HfZrCu2Ga2 (P-6m2), +0.5% uniaxial strain along [0001] by DFT-r2SCAN => a 4.184 Å, c-axis lattice parameter 12.87 Å, theoretical density 9.127 g/cm^3, mean NN distance 2.567 Å, shortest bond length from Cu to its first coordination sphere 2.416 Å, maximum first-shell bond length around copper 2.420 Å
ζ′-Au5Sn by DFT-r2SCAN => a 5.130 Å, c-axis lattice parameter 14.52 Å, theoretical density 16.61 g/cm^3, mean NN distance 2.930 Å, shortest bond length from Au to its first coordination sphere 2.919 Å, maximum first-shell bond length around gold 2.989 Å; vs lab value: a = 5.092, c = 14.333 Å (diffraction), density 17.08 g/cm³ (ζ', hcp)
monoclinic zinc tungstate (P2/c), uniaxial strain ε = +1% along [001] by DFT-HSE06 => a 4.689 Å, lattice parameter b 5.722 Å, c-axis lattice parameter 4.979 Å, theoretical density 7.787 g/cm^3, mean NN distance 1.872 Å, shortest bond length from O to its first coordination sphere 1.787 Å; vs lab value: ZnWO4 (P2/c): a = 4.693, b = 5.721, c = 4.928 Å (diffraction, on the paper's own axes); unstrained ZnWO4 (wolframite, P2/c): density 7.872 g/cm³ (298 K, X-ray diffraction)
rhombohedral AlBSb2 (R3m) by DFT-r2SCAN => a 4.033 Å, c-axis lattice parameter 40.42 Å, theoretical density 4.923 g/cm^3, mean NN distance 2.412 Å, shortest bond length from Sb to its first coordination sphere 2.278 Å, maximum first-shell bond length around antimony 2.677 Å
KCu4S3 (P4/mmm), -2% biaxial strain in the (001) plane by DFT-r2SCAN => a 3.774 Å, c-axis lattice parameter 9.552 Å, theoretical density 4.754 g/cm^3, mean NN distance 2.434 Å, shortest bond length from Cu to its first coordination sphere 2.290 Å, maximum first-shell bond length around copper 3.074 Å; vs lab value: unstrained KCu4S3 (P4/mmm): a = 3.899 Å; unstrained KCu4S3 (tetragonal, P4/mmm): density 4.565 g/cm³ (X-ray density)
trigonal GaAl2P3 (P3m1) by DFT-PBEsol => a 3.861 Å, c-axis lattice parameter 9.457 Å, theoretical density 2.945 g/cm^3, mean NN distance 2.363 Å
orthorhombic YScInN3 (Imm2), uniaxial strain ε = +1.5% along [001] by DFT-PBEsol => a 3.305 Å, lattice parameter b 4.669 Å, c-axis lattice parameter 9.970 Å, theoretical density 6.275 g/cm^3, mean NN distance 2.293 Å, shortest bond length from Sc to its first coordination sphere 2.252 Å
orthorhombic BaAg2SiO3Se (Cmm2), (100) biaxial strain, ε = -1% by DFT-HSE06 => a 8.024 Å, lattice parameter b 9.268 Å, c-axis lattice parameter 7.785 Å, theoretical density 5.830 g/cm^3, mean NN distance 2.036 Å, shortest bond length from Ba to its first coordination sphere 2.685 Å
tetragonal Sc2VAsO8 (I-4) by DFT-HSE06 => a 4.830 Å, c-axis lattice parameter 10.68 Å, theoretical density 4.583 g/cm^3, mean NN distance 1.790 Å, shortest bond length from Sc to its first coordination sphere 2.174 Å, maximum first-shell bond length around scandium 2.296 Å
trigonal Pt5SSe8Te (P3m1) by r2SCAN+D3(BJ) => a 3.745 Å, c-axis lattice parameter 26.00 Å, theoretical density 9.292 g/cm^3, mean NN distance 2.517 Å
tetragonal SmAg2Ge2 (I4/mmm), (001) biaxial strain, ε = -1% by DFT-PBEsol => a 4.241 Å, c-axis lattice parameter 10.91 Å, theoretical density 8.656 g/cm^3, mean NN distance 2.656 Å, shortest bond length from Ag to its first coordination sphere 2.609 Å, maximum first-shell bond length around silver 2.609 Å; vs lab value: unstrained SmAg2Ge2 (I4/mmm): a = 4.226, c = 11.045 Å (powder X-ray diffraction of crushed crystals)
cubic BaCuAlH6 (F-43m) by DFT-PBEsol => a 7.412 Å, theoretical density 3.816 g/cm^3, mean NN distance 1.927 Å
monoclinic TaTiSi4 (P2/c), (100) biaxial strain, ε = -1.5% by DFT-r2SCAN => a 4.785 Å, lattice parameter b 8.168 Å, c-axis lattice parameter 4.843 Å, theoretical density 6.812 g/cm^3, mean NN distance 2.515 Å, shortest bond length from Ta to its first coordination sphere 2.558 Å
trigonal SrZrTeO6 (P312), under 9 GPa by DFT-HSE06 => a 5.337 Å, c-axis lattice parameter 4.965 Å, theoretical density 5.456 g/cm^3, mean NN distance 1.984 Å, shortest bond length from O to its first coordination sphere 1.903 Å, maximum first-shell bond length around oxygen 2.076 Å
NbIr3 (Pm-3m) by DFT-r2SCAN => a 3.899 Å, theoretical density 18.75 g/cm^3, mean NN distance 2.757 Å; vs lab value: a = 3.893 Å (diffraction), density 18.8 g/cm³ (L12)
C12H16CdN2O8 (C2/m), at 3 GPa by r2SCAN+D3(BJ) => a 13.61 Å, lattice parameter b 6.319 Å, c-axis lattice parameter 8.437 Å, theoretical density 2.180 g/cm^3, mean NN distance 1.137 Å, shortest bond length from C to its first coordination sphere 1.078 Å